{"formula": "rhombohedral Sr₃V₂O₈", "sg": "R3̄m", "case": "biaxially strained by +2% in the (101̄0) plane", "xc": "HSE06", "theoretical band gap [eV]": 5.29, "measured": "unstrained Sr3V2O8 (rhombohedral, R-3m): optical gap = 3.85 eV (fundamental absorption boundary, optical absorption)"}
{"formula": "rhombohedral SrTl₂Se₂O₈", "sg": "R3̄m", "xc": "PBEsol", "remark": "without LO-TO splitting", "top optical phonon [cm⁻¹]": 844}
{"formula": "rhombohedral CdGa₂O₄", "sg": "R3m", "xc": "SevenNet-0 (machine-learned potential)", "bulk modulus [GPa]": 155}
{"formula": "hexagonal VPd₃", "sg": "P6₃/mmc", "case": "biaxially strained by -0.75% in the (0001) plane", "xc": "r2SCAN", "volume [Å³ per atom]": 14.3, "measured": "unstrained VPd3 (I4/mmm): volume = 14.34 Å³/atom (diffraction)"}
{"formula": "G-phase MnAl₁₂", "xc": "LDA", "density of states within about 0.4 eV of the Fermi level [states/eV per atom]": 0.297}
{"formula": "Cd3ZnS2Te2", "sg": "P3m1", "xc": "PBEsol", "lattice constant a [Å]": 4.265, "lattice constant c [Å]": 14.00, "density [g/cm³]": 5.437, "mean distance to the nearest neighbour [Å]": 2.520}
{"formula": "Bi2Ge2O7", "sg": "C2/m", "xc": "MACE-MPA-0 (machine-learned potential)", "volume [Å³ per atom]": 15.5}
{"formula": "orthorhombic Ga₆AlPSb₆", "sg": "Imm2", "xc": "r²SCAN+rVV10", "hole mass (harmonic mean over directions) [m_e]": 0.193}